How well do first-principles methods describe CsGa7 (R-3m)?

### Lattice constant a
| source | value | notes |
|---|---|---|
| GGA-PBEsol | 6.645 Å | calculated |
| r²SCAN | 6.636 Å | calculated |
| measured | 6.62 Å | - |

### Volume
| source | value | notes |
|---|---|---|
| r2SCAN+rVV10 | 22.58 Å³/atom | calculated |
| GGA-PBEsol | 22.57 Å³/atom | calculated |
| PET-OMAD-S (machine-learned potential) | 22.45 Å³/atom | calculated |
| LDA | 21.93 Å³/atom | calculated |
| MS2 | 22.98 Å³/atom | calculated |
| GGA-PBE | 24.21 Å³/atom | calculated |
| r²SCAN | 23.01 Å³/atom | calculated |
| PET-OMat-S (machine-learned potential) | 23.99 Å³/atom | calculated |
| measured | 22.97 Å³/atom | diffraction |

### Lattice constant c
| source | value | notes |
|---|---|---|
| GGA-PBEsol | 28.84 Å | calculated |
| r²SCAN | 28.95 Å | calculated |
| measured | 29.045 Å | - |